compound & symmetry & method & remark & volume [Å³ per atom] & measured \\
\hline
BaSnGe2 & Cmcm, orthorhombic & PET-MAD-S 1.6 (machine-learned potential) & - & 28.1 & - \\
GaScAl2B2N6 & Cm, monoclinic & PBE & - & 10.5 & - \\
hexagonal germanium dioxide & - & rigid-ion Morse (force field) & - & 16.6 & volume 13.53 Å³/atom (diffraction) \\
CaBi2 & Cmcm, orthorhombic & SevenNet-0 (machine-learned potential) & - & 31.6 & volume 30.82 Å³/atom (diffraction) \\
CrMoCN & P-6m2, hexagonal & PBEsol & - & 9.0 & - \\
Ni3AgAl4 & Cmmm, orthorhombic & PBEsol & - & 12.7 & - \\
HfSSe & P2/m, monoclinic & PBE+D3(BJ) & - & 22.9 & - \\
MgZnO2 & R-3m, rhombohedral & rigid-ion Morse (force field) & - & 9.3 & - \\
InGa2AlO6 & R3, rhombohedral & PBEsol & - & 10.1 & - \\
In2BiP & P4mm, tetragonal & PBE & - & 27.7 & - \\
BiSb3S2Te4 & Cm, monoclinic & PBE & - & 32.8 & - \\
LaAu & Cmcm, orthorhombic & PET-OMAD-S (machine-learned potential) & doubtful: it relaxed to a cell whose proportions differ from the given one's by over 8% & 26.6 & - \\
Mg3CdSSeTe2 & Pmm2, orthorhombic & PET-MAD-S 1.6+D3(BJ) (machine-learned potential) & - & 28.8 & - \\
CdZnCl4 & C2/m & PBE+D3(BJ) & - & 23.1 & - \\
GeSb2Se4 & R3m, rhombohedral & rev-vdW-DF2 & - & 26.0 & - \\
SiWO4 & P-4m2, tetragonal & rev-vdW-DF2 & - & 12.2 & - \\